formula	space group	system	theory	remark	result	lab value
tetragonal BaO2	-	sheared by +1.5% between the [110] and [001] axes	GW (G0W0 from PBE)	-	calculated band-gap energy 3.9 eV	-
GeSnSSe	R3m, #160	-	PET-OMAD-S (machine-learned potential)	-	ΔHf -0.3 eV/atom	-
zinc-blende CdSe	F-43m	-	HSE06	-	calculated band-gap energy 1.2 eV	band gap = 1.7 eV (zincblende, 300 K)
rock-salt NaCl	Fm-3m, #225	-	GW (G0W0 from PBE)	-	calculated band-gap energy 8.0 eV	band gap = 9.0 eV (approximate value)
B1 NbC	-	under biaxial strain of +0.8% in the (001) plane	MEAM (force field)	-	volume per atom 12 A^3/atom	unstrained NbC (Fm-3m): volume = 11.16 Å³/atom (diffraction)
Ga2AlBN4	P-42m, #111	under biaxial strain of +2.25% in the (001) plane	PBEsol	-	cell length a 4.349 Å; unit cell dimension c 4.141 Å; calculated density 4.946 g/cm³; average distance from each atom to its closest neighbor 1.755 Å; shortest Al–X distance (X in the first shell) 1.906 Å; longest Al–neighbour distance in the first coordination sphere 1.906 Å	-
ZrWAlC	P63mc	on the lattice of NbWAlC	PBE	-	mean density of states in a window of roughly ±0.2 eV centred on EF 0.464 states/eV per atom	-
rock-salt SrS	-	at p = 8 GPa	PBEsol	-	volume per atom 24 A^3/atom	SrS (Fm-3m) at ambient pressure: volume = 27.27 Å³/atom (diffraction)
TaVN2	Imm2	-	SevenNet-0 (machine-learned potential)	without LO-TO splitting	highest-frequency Γ mode without LO–TO splitting 471 cm⁻¹	-
TiAg2In	Fm-3m, #225	-	LDA	-	volume per atom 17 A^3/atom	-
B2 CoAl	-	-2% strain applied along the [001] axis	EAM (force field)	-	volume per atom 11 A^3/atom	-
Nb3In	Fm-3m, #225	-	PBEsol	-	calculated density 8.953 g/cm³; average distance from each atom to its closest neighbor 2.873 Å; cell length a 6.634 Å; average distance from Nb to its 8 nearest neighbors 2.873 Å; average distance from In to its 8 nearest neighbors 2.873 Å	-
CsCl-type RuAl	-	-	r2SCAN	-	mean density of states in a window of roughly ±0.2 eV centred on EF 0.758 states/eV per atom; mean Fermi speed 5.804 10⁵ m/s; intraband plasma frequency ωp (isotropic average) 8.023 eV; orientation-averaged ρλ product 5.566 10⁻¹⁶ Ω m²	-
SrGaSnH	P3m1	+3% uniaxial strain along [0001]	HSE06@PBE	-	calculated lowest direct bandgap 1.111 eV	-
TaNb2N3	P-62m, #189	-	WC	doubtful	mean density of states in a window of roughly ±0.2 eV centred on EF 0.084 states/eV per atom	-
Li2CN2	I4/mmm, #139	at p = 9 GPa	rSCAN	-	average electron effective mass 0.66 m0	-